Simulation summary

At the SevenNet-l3i5 (machine-learned potential) level, TaNbC2 in P-6m2 (-0.8% biaxial strain in the (0001) plane) shows a volume of 13.2 Å³ per atom. At the DFT (PBEsol) level, O5STi in No. 62 (biaxial ε∥ = +0.8%, (001) plane) shows an energy relative to the unstrained cell of 0.770 meV/atom and a mean in-plane stress, positive in tension of 1.446 GPa. At the r2SCAN meta-GGA level, YLuF6 in P2/m shows a volume of 14.2 Å³ per atom. According to TPSS, Ca2O6PbSn in No. 123 has a volume of 14.3 Å³ per atom. According to DFT (PBEsol), ferroselite (iron diselenide) has a volume of 15.9 Å³ per atom. Experimentally, it has a volume of 16.48 Å³/atom (50 K, diffraction). According to DFT (PBEsol), PbZnO2 in P4/nmm (+2% biaxial strain in the (001) plane) (remark: doubtful: the gap is so narrow that the bands may be inverted) has a mean electron mass of 0.24 electron masses. According to r2SCAN meta-GGA, CoIrPtRuSi8 in No. 25 (biaxial ε∥ = +2.4%, (001) plane) has a volume of 14.9 Å³ per atom. At the PET-MAD-S 1.6 (machine-learned potential) level, layered LiO2Ti in No. 166 ([1-100] axis strained uniaxially by +0.8%) shows an energy relative to the unstrained cell of 0.374 meV/atom and a uniaxial stress, positive in tension of 1.666 GPa. At the DFT (PBE) level, Al6N5P in No. 8 (lattice parameters set to Ga6N5P values) shows a mean distance to the nearest neighbour of 1.991 Å and a mean distance from the Al site to its 4 nearest neighbours of 2.047 Å. According to HSE06@PBE, 8H-silicon carbide ([1-100] axis strained uniaxially by -0.5%) has a computed band gap of 2.62 eV. When unstrained SiC (8H, P63mc) is measured, the band gap is 2.86 eV (indirect, exciton gap). According to r²SCAN+D4, GaInP2 in No. 8 ([100] axis strained uniaxially by +1.5%) has a mean electron mass of 0.10 electron masses. Experimentally, GaInP2 (alloy, F-43m) has an electron mass of 0.092 m_e (film, optically detected cyclotron resonance). According to rev-vdW-DF2, germanium telluride in No. 216 has a volume of 39.1 Å³ per atom. As measured, GeTe (Fm-3m) has a volume of 27.27 Å³/atom (diffraction). According to DFT (PBEsol), As3In5N2 in No. 5 (biaxial ε∥ = -0.5%, (001) plane) has a volume of 22.1 Å³ per atom. According to DFT (PBE), TaW in I41/amd has a volume of 17.0 Å³ per atom. According to SevenNet-l3i5 (machine-learned potential), Hf3O8Zr in No. 1 (remark: without LO-TO splitting) has a top optical phonon of 733 cm⁻¹. At the GLLB-SC level, SSb2Te2 in No. 160 (remark: doubtful) shows a mean electron mass of 0.18 electron masses. At the DFT (PBE) level, rock salt aluminum arsenide (biaxial ε∥ = +3%, (001) plane) shows a density of states within about 0.2 eV of the Fermi level of 0.414 states/eV per atom, a mean Fermi velocity of 7.241 10⁵ m/s, an energy relative to the unstrained cell of 18.06 meV/atom and a mean in-plane stress, positive in tension of 4.582 GPa. At the DFT (PBEsol) level, NiPt7 in No. 10 (+2% biaxial strain parallel to (001), zero out-of-plane strain) shows a net moment of 0.22 μB per atom. According to DFT (PBE), Al8CoNi7 in No. 47 has a lattice constant a of 2.913 Å, a lattice constant b of 5.731 Å, a lattice constant c of 11.55 Å, a density of 5.906 g/cm³, a mean distance to the nearest neighbour of 2.497 Å and a shortest distance from Ni to its first shell of neighbours of 2.496 Å. According to rev-vdW-DF2, carbon in No. 166 has a lattice constant a of 2.468 Å, a lattice constant c of 20.42 Å, a density of 2.222 g/cm³, a mean distance to the nearest neighbour of 1.425 Å and a shortest distance from C to another atom of 1.425 Å. Experimentally, C (phase not stated) has a density of 3.5 g/cm³ (293 K, higher of two allotrope values). According to SevenNet-l3i5 (machine-learned potential), KNaTa2S6 in P4/mmm has an energy of formation of -0.92 eV per atom. At the DFT-LDA level, BMgNaO3 in No. 15 (remark: doubtful: it includes the strain energy of another functional's geometry) shows an energy of formation of -2.68 eV per atom. At the r2SCAN meta-GGA level, fcc iridium shows a lattice constant a of 3.852 Å, a density of 22.33 g/cm³, a mean distance to the nearest neighbour of 2.724 Å, a shortest distance from Ir to its first shell of neighbours of 2.724 Å and a longest distance from Ir to its first shell of neighbours of 2.724 Å. As measured, it has a = 3.83 Å and a density of 22.65 g/cm³ (ccp, 293 K). According to PET-MAD-S 1.6+D3(BJ) (machine-learned potential), Ga4TeSeS2 in P3m1 has an elastic constant C44 of 10.38 GPa. At the PET-OMat-S (machine-learned potential) level, SnO in Fm-3m shows a shear modulus (Hill average) of 32.71 GPa, a Young's modulus (Hill average) of 88.42 GPa, an elastic constant C11 of 141.8 GPa, an elastic constant C12 of 76.50 GPa, an elastic constant C13 of 80.70 GPa and an elastic constant C33 of 135.6 GPa. At the optB86b-vdW level, AlCu2Ni in No. 10 (+1% biaxial strain parallel to (001), zero out-of-plane strain) shows a density of states within about 0.2 eV of the Fermi level of 0.450 states/eV per atom and a mean Fermi velocity of 5.351 10⁵ m/s. According to PBE0, GeSi in No. 40 has a computed band gap of 1.69 eV. When Si0.5Ge0.5 (alloy, amorphous) is measured, the optical gap is 1.45 eV (film, hydrogenated a-Si,Ge:H, about 50 at.% Ge, glow discharge, Tauc plot). At the DFT (PBE) level, eta2-AlCu shows a shortest distance from Cu to another atom of 2.413 Å. At the DFT (PBE) level, Au9Ag2NiIn3 in P3m1 shows an energy of formation of -0.03 eV per atom. According to rSCAN, Nb3WPd4Si4 in Pm has a density of states within about 0.4 eV of the Fermi level of 0.494 states/eV per atom. According to DFT (PBE), yttrium tantalate in No. 65 has a hole mass (harmonic mean over directions) of 2.428 m_e, a shear modulus (Hill average) of 78.52 GPa and a Young's modulus (Hill average) of 204.4 GPa. In the lab, YTaO4 (P2/c) shows a Young's modulus of 182 GPa (film, nanoindentation). According to vdW-DF-cx, MoO5W in No. 107 has an energy of formation of -1.98 eV per atom.